According to PBE, TiAl2CaO6 (I-42m, #121) (in the SrAl2TiO6 lattice) has a mean distance to the nearest neighbour of 1.969 Å and a mean distance from the Ca site to its 20 nearest neighbours of 2.881 Å.

According to GFN1-xTB (tight binding), w-BN (P63mc) (+1.6% biaxial strain in the (11-20) plane, other dimensions held) has a hole mass (harmonic mean over directions) of 0.987 m_e, an energy relative to the unstrained cell of 9.526 meV/atom and a mean in-plane stress, positive in tension of 15.63 GPa.

At the SevenNet-0+D3(BJ) (machine-learned potential) level, ZrHfS4 (P2/m, #10) shows a volume of 21.6 Å³ per atom.

According to LDA, NiMo2 (P-3m1, #164) has an energy of formation of 0.24 eV per atom.

According to PBEsol, 19H-SiC (uniaxially strained by +3% along [0001]) has a calculated smallest direct gap of 2.935 eV. As measured, unstrained SiC (3C, F-43m) has a smallest direct gap of 6.0 eV (298 K).

According to GW (G0W0@PBE), AlGa2N3 (Immm, #71) has a calculated smallest direct gap of 2.564 eV. In experiments on AlGa2N3 (alloy, P63mc), the band gap is 4.09 eV (film, photoluminescence peak).

At the PBE level, alpha-GaPO4 (P3121, #152) (+1% equibiaxial strain in (0001)) shows a mean electron mass of 0.52 electron masses.

According to PBE+D3, a 2D slab of Bi2S3 has an electron affinity of 5.38 eV.

At the GW (G0W0@PBE) level, IF3 (Cmc21, #36) shows a calculated band gap of 4.85 eV.

According to PBEsol, Pb3Th (Pm-3m, #221) (remark: doubtful) has a density of states within about 0.2 eV of the Fermi level of 0.846 states/eV per atom and a mean Fermi velocity of 5.491 10⁵ m/s.

At the PBE level, Ga3InN4 (Amm2, #38) shows a volume of 12.8 Å³ per atom.

At the PBE level, InS (Pnnm) (+3.6% biaxial strain in the (100) plane) shows a lattice constant a of 4.532 Å, a lattice constant b of 11.07 Å, a lattice constant c of 4.141 Å, a density of 4.698 g/cm³, a mean distance to the nearest neighbour of 2.560 Å and a shortest distance from S to its first shell of neighbours of 2.560 Å. Experiment gives InS (orthorhombic, Pnnm) a = 4.451, b = 10.65, c = 3.946 Å (single crystal, 275 K, single-crystal X-ray diffraction, on the paper's own axes). Experiment gives unstrained InS (Pnnm) a density of 5.18 g/cm³.

At the PBEsol level, NiRuGeSi (P21, #4) shows a shortest distance from Si to its first shell of neighbours of 2.402 Å and a longest distance from Si to its first shell of neighbours of 2.976 Å.

At the LDA level, otavite (CdCO3) shows a mean electron mass of 0.60 electron masses.

At the PBE0@PBE level, Mg2STe (P3m1, #156) (-2% equibiaxial strain in (11-20)) shows a calculated band gap of 3.01 eV.

At the LDA level, ZnGeN2 (P3m1, #156) (uniaxial ε_[11-20] = +2.4%, ε⊥ = 0) shows a lowest optical phonon at the zone centre (negative if imaginary) of 120.5 cm⁻¹.

At the PBEsol level, AlSc2InO6 (R3, #146) (+1.5% equibiaxial strain in (0001)) shows a mean electron mass of 0.44 electron masses.

According to PET-MAD-S 1.6+D3(BJ) (machine-learned potential), Bi2Sb2STe5 (Pm, #6) (remark: without LO-TO splitting) has a top optical phonon of 220 cm⁻¹.

At the SevenNet-l3i5+D3(BJ) (machine-learned potential) level, defect chalcopyrite Ga2CdSe4 (+2% equibiaxial strain in (110), other strain components zero) shows an energy relative to the unstrained cell of 5.402 meV/atom and a mean in-plane stress, positive in tension of 1.623 GPa.

According to MACE-MPA-0 (machine-learned potential), La4P2S3 (P-6m2) has a lowest optical phonon at the zone centre (negative if imaginary) of -30.03 cm⁻¹.

At the GW (G0W0@PBE) level, t-HfO2 (+1% equibiaxial strain in (110)) shows a calculated band gap of 6.33 eV. Measurements on unstrained HfO2 (monoclinic, P21/c) find a band gap of 5.7 eV.

According to WC, AgAlGe (F-43m) has a density of states within about 0.2 eV of the Fermi level of 0.236 states/eV per atom and a mean Fermi velocity of 8.403 10⁵ m/s.

According to PBE, Cd3Zr (Pm-3m, #221) has a bulk modulus of 77 GPa.

According to PBE, GaInN2 (P-4m2, #115) (uniaxially strained by +1% along [110]) has a volume of 14.0 Å³ per atom.